DFT results

MnNiSn intermetallic (No. 194)
functional: HSE06 hybrid DFT
remark: doubtful: it includes the strain energy of another functional's geometry
formation energy: -0.2 eV/atom

Hg2SiTe4 (Aem2)
functional: PET-MAD-S 1.6 (machine-learned potential)
volume: 33 Å³/atom

ordered Hf<sub>0.5</sub>Ti<sub>0.5</sub>Te<sub>2</sub> (No. 12)
functional: HSE06+D3(BJ)
density of states within about 0.4 eV of the Fermi level: 0.253 states/eV per atom

BaCuGa<sub>3</sub> intermetallic (No. 107), +2.4% equibiaxial strain in (001)
functional: r2SCAN meta-GGA
lattice constant a: 4.525 Å
lattice constant c: 10.66 Å
density: 6.240 g/cm³
mean distance to the nearest neighbour: 2.735 Å
shortest distance from Cu to its first shell of neighbours: 2.557 Å
longest distance from Cu to its first shell of neighbours: 2.594 Å

vanadium iron aluminum silicide VFe<sub>4</sub>AlSi<sub>2</sub> (No. 166), R-3m-ordered, unlike-pair fraction 100%
functional: HSE06 hybrid DFT
computed band gap: 1.4 eV

ordered SnS<sub>0.8</sub>Se<sub>1.2</sub> (No. 12)
functional: HSE06+D3(BJ)
computed band gap: 1.6 eV
expt.: SnS0.8Se1.2 (alloy, P-3m1): optical gap 1.53 eV (300 K, piezoreflectance)

copper tantalum vanadium telluride Cu<sub>6</sub>TaVTe<sub>8</sub> (No. 115), +3% equibiaxial strain in (110)
functional: PBEsol0
computed band gap: 2.1 eV

YZr2Au4Zn (R-3m)
functional: DFT-LDA
density of states within about 0.2 eV of the Fermi level: 0.726 states/eV per atom